Task: estimate the r2SCAN result for RuCu3 (space group Cmmm).
Answer: mass per unit volume 9.960 g/cc, mean nearest-neighbour (NN) spacing 2.468 angstrom, unit-cell edge length a 5.238 angstrom, unit-cell parameter b 7.525 angstrom, lattice constant c 2.468 angstrom and avg. NN distance at the Cu site (12 neighbors) 2.583 angstrom

Task: estimate the HSE03 result for TiCuAl6 (space group Fm-3m).
Answer: atomic volume 15.3 Å^3/atom

Q: What does OFR2 give for PtCu2Al4 (space group Cmmm)?
A: The E_f is -0.48 eV per atom.

Task: estimate the HSEsol result for RaInO6I (space group P312).
Answer: theoretical minimum direct band gap 3.889 eV

Q: What does PET-OMat-S+D3(BJ) (machine-learned potential) give for CsInSe2 (space group C2/c)?
A: The E_f is -0.91 eV per atom.

Task: estimate the optB88-vdW result for Bi2Te3-type In2Te3 (space group R-3m) (+3% uniaxial strain along [11-20]) (remark: doubtful: the result may owe much to the strain of another method's geometry).
Answer: average DOS within approximately ±0.2 eV of the Fermi level 0.305 states/eV per atom

Task: estimate the WC result for Ta3Ti2CN4 (space group P-6m2).
Answer: net magnetic moment μ 0.01 μ_B/atom

Q: What does HLE17 give for Al3PAsSb (space group C222)?
A: The me* is 0.19 m_e.

Q: What does rVV10 give for W4MoC5 (space group P-6m2) (remark: doubtful: it includes the strain energy of another functional's geometry)?
A: The E_f is -0.11 eV per atom.

Q: What does PBEsol give for In3GaAlSb5 (space group Imm2)?
A: The theoretical VBM–CBM gap is 0.00 eV.

Task: estimate the PBEsol result for TiMo7 (space group P4/mmm).
Answer: ρph(300 K) in the ab plane 6.441 μΩ cm, phonon-induced electrical resistivity in the c direction at room temperature 6.799 μΩ cm, electron-phonon coupling strength λ 0.295 and conduction-electron mean free path at room temperature 14.17 nm

Task: estimate the PBEsol+DMFT result for Hf2Mn2Al3 (space group P6/mmm) (remark: not the ground state).
Answer: long-time d-shell moment in the paramagnet (maximum over sites) 3.054 μ_B and largest equal-time local magnetic moment of any d shell 3.361 μ_B

Task: estimate the HSE06 result for NbTa2 (space group Fd-3m).
Answer: lowest zone-centre optic mode frequency (negative when imaginary) -77.28 cm-1

Q: What does mBEEF give for Ca2VAsO7 (space group Cm) (+1% uniaxial strain along [100])?
A: The theoretical VBM–CBM gap is 3.93 eV.

Q: What does PBEsol give for wolframite-type NiMoO4 ((010) plane strained biaxially by +2%, remaining dimensions unchanged) (remark: not the ground state)?
A: The maximum local spin moment is 1.503 μ_B, the E_strain is 9.916 meV/atom and the ⟨σ∥⟩ (tension positive) is 7.395 GPa.
In the lab, unstrained NiMoO4 (C2/m) shows an ordered moment of 1.45 μB (for Ni, 1.5 K, neutron powder diffraction).

Task: estimate the PBEsol result for wurtzite GaP ((11-20) plane strained biaxially by +1.5%, remaining dimensions unchanged) (remark: doubtful).
Answer: one-third of the trace of the high-frequency dielectric tensor 10.61 and zero-frequency electronic refractive index (directional average) 3.257
As measured, unstrained GaP (F-43m) has an electronic permittivity of 9.075 (single crystal) and a refractive index of 3.31.

Task: estimate the r2SCAN result for Na2Bi2O2SSe (space group P4mm) (+0.75% uniaxial strain along [001]) (remark: without LO-TO splitting).
Answer: highest optical phonon frequency at Γ 449 cm-1

Q: What does PET-MAD-S 1.6+D3(BJ) (machine-learned potential) give for Ta3Nb3As3Sb2P (space group C2) ((001) plane strained biaxially by -2.25%, remaining dimensions unchanged)?
A: The lowest zone-centre optic mode frequency (negative when imaginary) is 86.53 cm-1.

Q: What does MACE-MPA-0 (machine-learned potential) give for Al2VAsO8 (space group F-43m)?
A: The bulk modulus B is 182 GPa.

Q: What does HSE06 give for Ca6HfS8 (space group Fm-3m)?
A: The theoretical minimum direct band gap is 3.284 eV.

Task: estimate the PBEsol result for Cs4TeSeS4 (space group Cm).
Answer: atomic volume 33.8 Å^3/atom

Q: What does HSE06 give for BaSn2S3 (space group I4/mmm)?
A: The mass per unit volume is 4.696 g/cc, the mean nearest-neighbour (NN) spacing is 2.838 angstrom, the unit-cell edge length a is 4.284 angstrom, the lattice constant c is 18.15 angstrom and the avg. NN distance at the Ba site (6 neighbors) is 3.084 angstrom.
Experiment gives BaSn2S3 (β, orthorhombic) a density of 5.055 g/cm³ (powder, calculated from X-ray cell).

Q: What does PET-OMat-S (machine-learned potential) give for PbCdSn2Sb4 (space group I-4)?
A: The E_f is 0.06 eV per atom.

Task: estimate the BLYP result for Ni2AuSn2 (space group P3m1).
Answer: lowest zone-centre optic mode frequency (negative when imaginary) 33.13 cm-1

Task: estimate the r2SCAN result for pyrophanite (MnTiO3) (space group R-3).
Answer: E_f -2.84 eV per atom
In the lab, it shows a formation enthalpy of -1360.1 kJ/mol (pyrophanite, 298.15 K).

Task: estimate the MACE-MPA-0 (machine-learned potential) result for Pb2SrS3 (space group P-3m1).
Answer: bulk modulus B 49 GPa

Q: What does rVV10 give for As4Se5 (space group P21/m) (remark: doubtful)?
A: The hole effective mass (harmonic mean over directions) is 0.798 m_e.

Task: estimate the HSE06 result for Pd2InGa (space group P4/mmm).
Answer: atomic volume 16.0 Å^3/atom

Q: What does SevenNet-0 (machine-learned potential) give for Ag2CdGeS3Se (space group Cm) (remark: without LO-TO splitting)?
A: The highest optical phonon frequency at Γ is 325 cm-1.

Q: What does PBEsol give for TiZr4 (space group I4/m)?
A: The ρ(300 K) is 56.1 μΩ cm.

Task: estimate the r²SCAN+SOC result for Sr2Sc3InO8 (space group Cm) ((100) plane strained biaxially by +0.75%).
Answer: E_strain 1.219 meV/atom and ⟨σ∥⟩ (tension positive) 2.015 GPa

Q: What does RPA@r²SCAN give for half-Heusler TiCoAs?
A: The E_f is -0.83 eV per atom.